Q: What does GGA-PBEsol give for GaInO3 in R-3, no. 148?
A: The calculated band gap is 1.3 eV.
Experiment gives GaInO3 (β-Ga2O3 type, C2/m) a band gap of 3.3 eV (approximate).

Q: What does GGA-PBEsol give for the (001) surface of Ta in Im-3m (9.8 Å film)?
A: The calculated band gap is 0.0 eV.
Experiment gives bulk Ta (Im-3m) a band gap of 0 eV (a metal, no gap).